DFT results

## B2 TiZn (Pm-3m), (110) surface, 8.8 Å film
DFT (PBEsol) results
mean distance to the nearest neighbour: 2.691 Å
distance between the film's outermost nuclei: 7.075 Å
shortest distance between two atoms: 2.671 Å

## C14 ScRu2, neutral ruthenium monovacancy (VRu) (site 2 of 2), 36-atom host supercell, Ru-rich regime
SevenNet-l3i5 (machine-learned potential) results
defect formation energy: 1.6 eV

## PtPdSi (F-43m)
PET-OMat-S (machine-learned potential) results
remark: without LO-TO splitting
top optical phonon: 309 cm-1

## HfC (P63/mmc), (0001) surface, 11.6 Å film
r2SCAN meta-GGA results
surface energy: 1.7 J/m2
lab value: HfC (phase not stated): mean surface energy = 2.13 J/m² (1723 K, multiphase equilibrium)

## AgCuGa2O4 (P-6m2), (11-20) surface, 7.5 Å film
SCAN results
calculated smallest direct gap: 0.602 eV

## willemite-II silicon nitride, neutral silicon monovacancy (VSi), supercell of 28 atoms
TPSS results
calculated widest gap near the Fermi level: 3.180 eV
calculated gap between filled and empty levels: 0.080 eV
lab value: undoped Si3N4 (γ, spinel, Fd-3m): band gap = 5.05 eV

## molybdenum, (110) surface, d_slab = 8.9 Å
r2SCAN meta-GGA results
work function: 4.7 eV
lab value: work function = 4.95 eV ((110) face)

## ordered Ta0.5Nb0.5P (Imm2)
PET-MAD-S 1.6 (machine-learned potential) results
remark: without LO-TO splitting
top optical phonon: 368 cm-1

## MgZnH3F (Cm)
DFT (PBE) results
density: 3.034 g/cm³
mean distance to the nearest neighbour: 1.838 Å
lattice constant a: 6.686 Å
lattice constant b: 6.208 Å
lattice constant c: 5.902 Å
β of the conventional cell: 93.38 °

## TiMo3N4 (P-6m2)
r2SCAN meta-GGA results
calculated band gap: 0.0 eV

## ordered Sn0.125Si0.875 (P-43m)
DFT (PBE) results
volume: 22 Å³/atom

## In2GaAl3As6 (C2/m), Ge substituting for In, 1 in 6
DFT-LDA results
density of states within about 0.4 eV of the Fermi level: 0.377 states/eV per atom

## ordered Si0.5Ge0.5 (P3m1), neutral germanium monovacancy (VGe) (site 1 of 4), 32-atom host supercell, Ge-rich regime
MACE-MPA-0 (machine-learned potential) results
defect formation energy: 2.7 eV

## CuAg3 (Pm-3m)
EAM (force field) results
shear modulus (Hill average): 36.29 GPa
Young's modulus (Hill average): 98.83 GPa
energy of mixing from Ag and Cu in the Fm-3m structure: 83.36 meV/atom
Poisson's ratio (Hill average): 0.362
longitudinal speed of sound in a polycrystal: 4.057 km/s
transverse speed of sound in a polycrystal: 1.889 km/s

## gamma-indium monoselenide
HSE06@PBE results
calculated smallest direct gap: 0.848 eV
lab value: smallest direct gap = 1.35 eV (rhombohedral)

## yttrium hexaboride (Pm-3m), neutral nitrogen interstitial (N_i), 28-atom host supercell, Y-rich regime
SevenNet-0 (machine-learned potential) results
defect formation energy: 0.1 eV

## Ti2CSn MAX phase (P63/mmc), under +1.6% of biaxial strain in the (0001) plane (on the ordered crystal's own axes)
optB86b-vdW results
density of states within about 0.4 eV of the Fermi level: 0.504 states/eV per atom

## LiScCoH5 (P4/nmm)
PBE0 results
calculated widest gap near the Fermi level: 2.019 eV
calculated gap between filled and empty levels: 2.019 eV

## AlGa2B3N3P3 (P-62m)
PBE+D3(BJ) results
energy of formation: -0.2 eV/atom

## B2AlN3 (P3m1), silicon-for-boron substitution (SiB) (site 2 of 4), x_Si = 6.25%
DFT (PBEsol) results
remark: doubtful
net spin moment of the cell: 0.125 μB
largest spin moment on one atom: 0.002 μB

## dolomite-type MgCdC2O6 (R-3)
HSE06@PBE results
calculated widest gap near the Fermi level: 5.343 eV
calculated gap between filled and empty levels: 5.343 eV

## LiPSe2 (Cc), neutral P vacancy, under +2.4% of biaxial strain in the (100) plane (on the ordered crystal's own axes), 32-atom cell, from the pure elements
SevenNet-0 (machine-learned potential) results
defect formation energy: 0.5 eV

## ordered W0.5Mo0.5Si2 (Fddd), vanadium-for-molybdenum substitution, 1 in every 4 substituted
DFT (PBEsol) results
substitution energy: 0.1 eV

## lithium aluminate (P41212), (001) surface, d_slab = 4.7 Å
MACE-MPA-0 (machine-learned potential) results
surface energy: 1.5 J/m2